First-principles data

[HSE06@PBE] Cs2LiMoF6 in Fm-3m: magnetic moment per atom = 0.3 μ_B/atom
[DFT-r2SCAN] Ca2VNi3O8 in P2/c: magnetic moment per atom = 0.4 μ_B/atom
[DFT-PBE] cubic nickel monoxide (remark: not the ground state; doubtful): magnetic moment per atom = 0.9 μ_B/atom
[DFT-PBE] C1b NiMnSb, -1.2% uniaxial strain along [001]: magnetic moment per atom = 1.3 μ_B/atom; vs measured: unstrained NiMnSb (half-Heusler, MgAgAs-type C1b, F-43m): saturation moment per atom 1.317 μB (single crystal, 2 K, SQUID-VSM magnetometry)